With r2SCAN, we obtain for Al₂GeSe [#122] a lattice thermal conductivity along the most conductive direction at 300 K (BTE, r2SCAN) of 22.81 W/(m K).
In the lab, CaTe (Fm-3m) shows a volume of 31.93 Å³/atom (diffraction). With r2SCAN, we obtain for calcium monotelluride (CaTe) [#216] a volume per atom of 44 Å3/atom.
In experiments on GdAu (Pm-3m), the volume is 23.19 Å³/atom (diffraction). Calculations on CsCl-type GdAu with r2SCAN yield a volume per atom of 24 Å3/atom.
Calculations on the (013) surface plane of NiIr₂ [#71] (without spin polarization) with r2SCAN yield a surface formation energy of 2.5 J m-2.
Calculations on Tl₂SrO₄ [#62] with r²SCAN+rVV10 yield a magnetization M of 0.0 μB per atom.
Calculations on stannite Cu₂ZnSiTe₄ with Boltzmann equation in r²SCAN yield an off-diagonal share of the lattice thermal conductivity at 300 K from r2SCAN Boltzmann transport of 1.38 %, a ratio of κL in the most conductive direction to that in the least conductive at 300 K (Boltzmann transport, r²SCAN) of 1.26, a lowest directional κL at 300 K (r2SCAN, phonon BTE) of 7.30 W/(m K), a ⟨Γ/ω⟩ (phonon BTE, r2SCAN, 300 K) of 1.02 % and a lattice thermal conductivity (κxx + κyy + κzz)/3 at 300 K in r2SCAN of 8.56 W/(m K).
With r2SCAN, we obtain for zirconium monogermanide (ZrGe) [#62] a heat of formation of -0.9 eV atom⁻¹.
Calculations on the (111) surface plane of Pd₃CdH [#221] with r2SCAN yield a surface formation energy of 1.1 J m-2.
Calculations on Pr₄Ni₂InB₆ [#166] with r2SCAN (remark: 4f moments left out) yield a magnetization M of 0.0 μB per atom.
Calculations on the (0001) surface plane of Sr₂Mo₃O₈ [#186] with r²SCAN+U (remark: may be polar) yield a surface formation energy of 0.9 J m-2.
Calculations on SrZnOSe [P63mc] (temperature: 600, bands: hse06, carriers: holes, doping: 19) with AMSET without the carriers' screening of phonons (r²SCAN's bands fitted to HSE06's, without spin-orbit coupling) yield a hole mobility at 600 K (AMSET) of 5 cm²/(V s), a hole mobility μh at 600 K along the second-highest-mobility axis (AMSET) of 6 cm²/(V s), a ratio of POP to total scattering rate for holes in the pristine crystal at T = 600 K of 96 %, a polar optical phonon scattering rate of holes in the pure crystal at 600 K of 379.9 per ps, a hole mobility at p = 10¹⁹ cm⁻³ and 600 K (AMSET) of 4 cm²/(V s) and an AMSET electrical conductivity at 600 K for a hole concentration of 10¹⁹ cm⁻³ of 7 S/cm.
With r2SCAN, we obtain for TiNi₄Zn₃ [#51] a bulk modulus B0 of 173 GPa.
With Meep, on r²SCAN+D4, we obtain for Bi₂Se [#164] a WGP extinction ratio at 193 nm of 2.7 dB and a transmission of the wire grid at 193 nm of 16 %.
With r2SCAN, we obtain for ordered ZrSn₀.₅Si₁.₅ [#20] a magnetization M of 0.0 μB per atom.
Calculations on SrMg₂N₂ [#164] with HSE06 yield a calculated min. direct gap of 2.95 eV, a calculated fundamental gap including spin–orbit effects of 2.94 eV, a density of 3.83 g/cm³ and a decomposition energy ΔEd (compound minus competing phases) of -22 meV atom⁻¹.
With strained cells' stresses (r²SCAN), we obtain for Li₅BiS₄ [#10] (temperature: 900, bands: hse06, carriers: electrons, doping: 19) a longitudinal modulus used as AMSET input of 82 GPa.
With r²SCAN+rVV10, we obtain for Ba₂Mn₂As₂O [#194] a volume per atom of 24 Å3/atom.
Calculations on Rb₂Mn₃Te₄ [#72] with Boltzmann equation in the hybrid HSE06 yield a coherence (tunnelling) conductivity normalised to total κL at 300 K (HSE06 + BTE) of 19.56 % and a mean phonon Γ/ω (HSE06, 300 K) of 3.3 %.
Calculations on Sc₃Te₂S₂ [#12] with G0W0 from r²SCAN yield a G0W0 electron lifetime at 2 eV of 2.1 fs, a G0W0 electron inelastic mean free path at 2 eV of 0.3 nm, a G0W0 electron inelastic mean free path at 5 eV of 0.7 nm, a quasihole lifetime at 2 eV from one-shot GW of 9.4 fs and an inelastic mean free path (IMFP) of 2 eV holes from G₀W₀ of 3.0 nm.
With r²SCAN+rVV10, we obtain for CuHg₂AlTe₄ [#82] (temperature: 300) a lattice thermal conductivity along the most conductive direction at 300 K (BTE, r2SCAN) of 1.28 W/(m K), an isotopically pure average lattice thermal conductivity at 300 K (r2SCAN, BTE) of 1.19 W/(m K), a four-phonon scattering rate of heat-carrying phonons normalized to their total rate at 300 K (Boltzmann equation, r2SCAN functional) of 29.0 %, a phonon MFP at 50% of cumulative κL at 300 K from the Boltzmann transport equation with r2SCAN of 101.7 nm, a κ_lat along the a axis at 300 K from the phonon Boltzmann equation in r2SCAN of 1.13 W/(m K) and a lattice thermal conductivity along the b axis at 300 K (BTE, r2SCAN) of 1.13 W/(m K).
Calculations on Ag₂ZnSnTe₄ [#82] with r2SCAN yield a κ_lat along the a axis at 300 K from the phonon Boltzmann equation in r2SCAN of 1.73 W/(m K), a lattice thermal conductivity along the b axis at 300 K (BTE, r2SCAN) of 1.73 W/(m K), a lattice thermal conductivity along the c axis at 300 K (BTE, r2SCAN) of 1.70 W/(m K), a phonon MFP at 50% of cumulative κL at 300 K from the Boltzmann transport equation with r2SCAN of 114.5 nm, an isotopically pure average lattice thermal conductivity at 300 K (r2SCAN, BTE) of 1.73 W/(m K) and a four-phonon scattering rate of heat-carrying phonons normalized to their total rate at 300 K (Boltzmann equation, r2SCAN functional) of 24.9 %.
Calculations on Sb(N₃)Cl₄ [#14] with DD-r²SCANH with spin-orbit coupling yield a lowest direct band-to-band transition energy minus band gap in DD-r2SCANH of 0.05 eV.
Calculations on the (221) surface plane of Heusler Pd₂MnAl [#225] with r2SCAN yield a work function Φ of 4.2 eV.
With optB86b-vdW, we obtain for RbOH·H₂O [#36] a volume per atom of 11 Å3/atom.